Calculated properties

## BaSrN2Cl (P-1)
LDA results
remark: doubtful: it includes the strain energy of another functional's geometry
energy of formation: -1.52 eV per atom

## hexagonal La2O3 (P-3m1), uniaxially strained by +1.5% along [1-100], zero transverse strain
r2SCAN0 results
calculated band gap: 6.28 eV
measured: unstrained La2O3 (P-3m1): band gap 5.5 eV (optical edge)

## tetragonal ordered Mg0.75Cd0.25Te (P-4m2)
LDA results
calculated smallest direct gap: 1.943 eV
measured: Mg0.75Cd0.25Te (alloy, F-43m): band gap 2.8 eV (film)

## tetragonal Mg-Pt-Ag compound Mg2PtAg (P4/mmm)
r2SCAN results
bulk modulus: 91 GPa

## tetragonal F4O2Rb2Te (I4/m)
r2SCAN+D3(BJ) results
static permittivity: 4.8

## delafossite AgGaO2 (R-3m), uniaxially strained by +3% along [1-100], zero transverse strain
HSE06 results
calculated smallest direct gap: 3.360 eV
measured: unstrained AgGaO2 (β, Pna21): band gap 2.1 eV

## hexagonal ordered Ge0.5Si0.5C (P-6m2), at 4.5 GPa
rev-vdW-DF2 results
volume: 13.4 Å³ per atom

## tetragonal calcium ruthenium oxide CaRuO4 (I41/a)
HSE06 results
energy of formation: -1.59 eV per atom

## Zn4TaNbN6 (Cm)
GAM results
mean electron mass: 0.76 electron masses

## KCuC2 (C2/m)
PBEsol results
remark: doubtful: it relaxed to a cell whose proportions differ from the given one's by over 8%
static permittivity: 6.6

## Zn3IrAu2 (P4/mmm)
HSE06 results
volume: 15.1 Å³ per atom

## tetragonal Zr-In-Mg compound Zr2InMg (P4/mmm)
PBEsol results
energy of formation: -0.15 eV per atom

## LaPt4Zn (Cmmm)
HSE06 results
density of states within about 0.2 eV of the Fermi level: 0.350 states/eV per atom
shear modulus (Hill average): 59.79 GPa
Young's modulus (Hill average): 159.9 GPa
Poisson's ratio (Hill average): 0.337
longitudinal speed of sound in a polycrystal: 4.042 km/s
transverse speed of sound in a polycrystal: 2.003 km/s

## rhombohedral samarium thallium selenide SmTlSe2 (R-3m)
SevenNet-l3i5 (machine-learned potential) results
volume: 30.8 Å³ per atom

## hexagonal silver telluride Ag2Te (P63/mmc)
HSEsol results
calculated band gap: 0.00 eV
measured: Ag2Te (P21/c): band gap 0.01 eV (absorption derived from THz-to-UV reflectivity)

## rhombohedral cesium yttrium indium chloride CsYIn2Cl6 (R3)
LDA results
remark: doubtful: it relaxed to a cell whose proportions differ from the given one's by over 8%
energy of formation: -1.79 eV per atom